Simulation summary

Compound, Space group, System, Method, Remark, Result, measured
In2CO, R-3m, -2.4% uniaxial strain along [0001], SevenNet-l3i5 (machine-learned potential), -, cell volume per atom 13.8 Å^3/atom, -
modified-fluorite ruthenium(IV) oxide, -, -, PBEsol, -, DOS within ~0.4 eV of EF 0.486 states/eV per atom; ΔE relative to the rutile structure 45.72 meV atom⁻¹, -
stannite-type copper cadmium tin selenide, -, "(001) biaxial strain, ε = +1%", PBEsol, -, E_strained − E_unstrained 0.664 meV atom⁻¹, -
Li2TaNbO6, R-3, +3% uniaxial strain along [11-20], PBEsol, -, cell volume per atom 10.8 Å^3/atom, -
SrHfO3, R3m, -, PBE, -, ρ 7.356 g cm⁻³; average distance from each atom to its closest neighbor 2.218 angstrom; lattice parameter a 5.852 angstrom; c 7.173 angstrom; average distance from the Hf site to its 6 nearest neighbors 2.070 angstrom, SrHfO3 (perovskite): density 7.74 g/cm³ (from unit-cell volume)
CsCl-type HgLu, Pm-3m, -, MACE-MPA-0 (machine-learned potential), -, longitudinal sound speed in the polycrystalline material 2.936 km/s; vt (polycrystal) 1.525 km/s; θD^el 175.5 K, -
cubic perovskite yttrium orthoaluminate, Pm-3m, at 15 GPa, PBEsol, -, cell volume per atom 9.3 Å^3/atom, YAlO3 (P63/mmc) at ambient pressure: volume 12.34 Å³/atom (diffraction)
niobium phosphide, P6₃/mmc, initial structure: NiAs type, r2SCAN, -, DOS within ~0.2 eV of EF 0.383 states/eV per atom, -
ordered Na₀.₅Li₀.₅VSe₂, P2/m, +0.75% uniaxial strain parallel to [001], PBEsol, -, lattice parameter a 6.455 angstrom; b 3.596 angstrom; c 6.655 angstrom; ρ 4.814 g cm⁻³; average distance from each atom to its closest neighbor 2.608 angstrom; shortest V nearest-neighbour distance 2.518 angstrom, -
NaNbO3, R3c, -, PBEsol, -, heat of formation -2.58 eV/atom, "NaNbO3 (orthorhombic, Pbcm): formation enthalpy -1287 kJ/mol (298 K)"
MoTiZr₂Se₈, P2/m, -, LDA, "doubtful: the average over energy may be far from the value at the Fermi level itself, and can even change the other way", DOS within ~0.4 eV of EF 0.469 states/eV per atom, -
Ga4TeSe2S, R3m, -, PBE+D3(BJ), -, ρ 4.989 g cm⁻³; average distance from each atom to its closest neighbor 2.466 angstrom; lattice parameter a 3.810 angstrom; c 47.37 angstrom; average distance from the Ga site to its 4 nearest neighbors 2.484 angstrom, -
cesium hexafluoroniobate, R-3, -1.5% uniaxial strain parallel to [0001], HSE06@PBE, -, calculated Eg 8.24 eV, -
ordered Mg₀.₅Zn₀.₅S₀.₇₅Se₀.₂₅, Amm2, "+2% (100) biaxial strain, out-of-plane dimension fixed", optB88-vdW, -, electron effective mass 0.18 mₑ, -
TiSi₂GeO₈, P-1, at 8 GPa, GLLB-SC, -, hole effective mass (harmonic mean over directions) 1.561 mₑ, -
Mo2C, Pbcn, +1.5% uniaxial strain along [100], PBE, -, lattice parameter a 4.819 angstrom; b 6.021 angstrom; c 5.189 angstrom; ρ 8.996 g cm⁻³; average distance from each atom to its closest neighbor 2.103 angstrom; shortest Mo nearest-neighbour distance 2.103 angstrom, "Mo2C (Pbcn): a = 4.737, b = 6.032, c = 5.202 Å (powder XRD, on the paper's own axes); unstrained Mo2C (orthorhombic, Pbcn): density 9.18 g/cm³ (298 K)"